Within PBE, CsRbF₂ [P4/mmm, tetragonal] is found to have a calculated lowest direct bandgap of 5.113 eV.

Within rev-vdW-DF2, magnesium titanate [R3̄, rhombohedral] (at the lattice parameters of CdTiO₃) is found to have a calculated lowest direct bandgap of 3.414 eV. Experimentally, unstrained MgTiO3 (R-3) has a band gap of 3.7 eV (298 K).

Within HSEsol, SnSi₅C₆ [P3m1, trigonal] (uniaxial strain ε = -4.5% along [0001]) is found to have a calculated lowest direct bandgap of 3.220 eV.

Within TPSS, MoSSe [P6̄m2, hexagonal] is found to have a calculated lowest direct bandgap of 0.826 eV.

Within HSE06@PBE, PbZn3Te4 [P3m1] is found to have a calculated lowest direct bandgap of 1.870 eV.

Within HSE06, HfZr₂TiO₈ [Cmmm, orthorhombic] (biaxially strained by -2% in the (001) plane) is found to have a calculated lowest direct bandgap of 4.209 eV.

CsTlPb₂F₆ [R3, rhombohedral] (biaxially strained by -0.5% in the (0001) plane) was studied in PBE0@PBE, where its calculated lowest direct bandgap equals 5.782 eV.

Within GW (G0W0@PBE), β-H₂CdO₂ (biaxially strained by +1% in the (0001) plane) is found to have a calculated lowest direct bandgap of 3.955 eV.

CuAu-ordered GaAlN₂ (biaxially strained by -1.5% in the (110) plane) was studied in PBEsol, where its calculated lowest direct bandgap equals 2.848 eV.

Zn₄GeSiO₈ [I4̄, tetragonal] was studied in HSE03, where its calculated lowest direct bandgap equals 3.917 eV.

Within HSE06, wurtzite aluminum phosphide [P6₃mc, hexagonal] is found to have a calculated lowest direct bandgap of 3.240 eV. In experiments on AlP (F-43m), the smallest direct gap is 3.6 eV (298 K, at zone centre).

Ge₂SSe [Pmn2₁, orthorhombic] (biaxially strained by -1% in the (010) plane) was studied in PBE0@PBE, where its calculated lowest direct bandgap equals 2.203 eV. When unstrained Ge2SSe (alloy, Pnma) is measured, the smallest direct gap is 1.38 eV (polarised absorption and photoreflectance).

Within HSE06@PBE, GaAlAsSb [R3m, rhombohedral] (uniaxial ε_[0001] = +1.5%, ε_⊥ = 0) is found to have a calculated lowest direct bandgap of 0.948 eV.

Within HSE06, SiSn [P6₃mc, hexagonal] is found to have a calculated lowest direct bandgap of 0.656 eV.

Within HSE03, HfZr₃S₂Se₆ [Pm, monoclinic] (remark: doubtful: the step to a band edge, which was taken from another method's bands, may not hold here) is found to have a calculated lowest direct bandgap of 0.729 eV.

PZT 50/50 [P4/mmm, tetragonal] was studied in RPBE, where its calculated lowest direct bandgap equals 1.751 eV.